Computed values

InGeBi in Cm; PBEsol; density of states within about 0.2 eV of the Fermi level: 0.444 states/eV per atom; shear modulus (Hill average): 16.87 GPa; Young's modulus (Hill average): 45.61 GPa; Poisson's ratio (Hill average): 0.352; longitudinal speed of sound in a polycrystal: 2.938 km/s; transverse speed of sound in a polycrystal: 1.404 km/s
rhombohedral SnWS2Se2 in R3m, no. 160, P = 1.5 GPa; MS1; density of states within about 0.2 eV of the Fermi level: 0.135 states/eV per atom
hexagonal Co3HfB2 in P6/mmm, no. 191; OFR2; calculated band gap: 0.00 eV
orthorhombic Ga2Ag3Ni3 in Pmmm, no. 47; MACE-MPA-0 (machine-learned potential); volume: 14.3 Å³ per atom
orthorhombic Al2ZnCo in Cmcm, no. 63; PBEsol; density of states within about 0.2 eV of the Fermi level: 0.480 states/eV per atom; spin polarisation near the Fermi level: 1.24 %; shear modulus (Hill average): 60.19 GPa; Young's modulus (Hill average): 154.4 GPa; largest spin moment on one atom: 0.242 μB; Poisson's ratio (Hill average): 0.282
rock-salt ScP in Fm-3m; RPA@r2SCAN; formation energy: -1.62 eV per atom [measured: formation enthalpy -343 kJ/mol (298 K, Knudsen effusion at 1767-2209 K)]
AgAuGeO2 in C2/c, on the lattice of AgAuSnO2; WC; hole mass (harmonic mean over directions): 0.648 m_e
orthorhombic CoCu2I4 in Fmm2, no. 42, +2.25% equibiaxial strain in (001); HSE06; largest spin moment on one atom: 2.564 μB; median energy of the optical transitions: 7.817 eV
tetragonal Ag3Au4Pd in I4/mmm, no. 139, +1.2% equibiaxial strain in (001); HSE06; density of states within about 0.2 eV of the Fermi level: 0.277 states/eV per atom; energy relative to the unstrained cell: 1.297 meV/atom; mean in-plane stress, positive in tension: 1.038 GPa
Ti3MoAl2 in P-3m1; PBEsol; density of states within about 0.2 eV of the Fermi level: 0.453 states/eV per atom
tetragonal CoV5Si2 in P-4m2, no. 115, +3.6% strain along the [110] axis, no transverse cell relaxation; r2SCAN; density of states within about 0.2 eV of the Fermi level: 0.752 states/eV per atom; uniaxial stress, positive in tension: 12.33 GPa
monoclinic Cd7SnSe4Te4 in Pm, no. 6, using the SnGe7Se4Te4 cell parameters; rev-vdW-DF2; density of states within about 0.4 eV of the Fermi level: 0.198 states/eV per atom
cubic InCu4Ca in F-43m, no. 216, +3% (110) biaxial strain, out-of-plane dimension fixed; r2SCAN; density of states within about 0.2 eV of the Fermi level: 0.446 states/eV per atom; energy relative to the unstrained cell: 16.64 meV/atom; mean in-plane stress, positive in tension: 5.513 GPa
monoclinic Hg2Sr3P4 in C2/m, no. 12, +1% equibiaxial strain in (010); PET-OMat-S (machine-learned potential); energy relative to the unstrained cell: 1.384 meV/atom; mean in-plane stress, positive in tension: 0.841 GPa
monoclinic InCd2AgSe4 in Cm, no. 8; r2SCAN; mean distance from the In site to its 4 nearest neighbours: 2.633 Å
monoclinic FeSc2C2 in C2/m, no. 12; r2SCAN; density of states within about 0.2 eV of the Fermi level: 0.474 states/eV per atom; spin polarisation near the Fermi level: -29.05 %; largest spin moment on one atom: 1.895 μB